First-principles data

| Compound | Space group | Case | Functional | Average κL at 300 K (BTE, r2SCAN) [W/mK] | 300 K lattice thermal conductivity (LTC) in the lowest-κ direction from r2SCAN Boltzmann transport calculations [W/mK] | Anisotropy factor κ_lat(max)/κ_lat(min) at T = 300 K from the BTE with the r2SCAN meta-GGA | Mean relative phonon linewidth at 300 K (BTE, r2SCAN) [%] | Relative coherence contribution to the lattice thermal conductivity at 300 K (BTE, r2SCAN) [%] | measured |
|---|---|---|---|---|---|---|---|---|---|
| Hg2GeTe4 | I-4 | temperature: 300 | Boltzmann equation in r²SCAN+rVV10 | 1.09 | 0.79 | 1.57 | 2.60 | 5.00 | thermal conductivity 1 W/(m K) (polycrystal, 323 K, less the electrons' part) |
| RuSi2 | Cmce | temperature: 300 | Boltzmann equation in r²SCAN | 19.93 | 18.79 | 1.14 | 0.40 | 2.00 | - |
| CdAs2 | I4122 | temperature: 300 | Boltzmann equation in r²SCAN+rVV10 | 3.65 | 2.72 | 2.02 | 1.80 | 3.00 | - |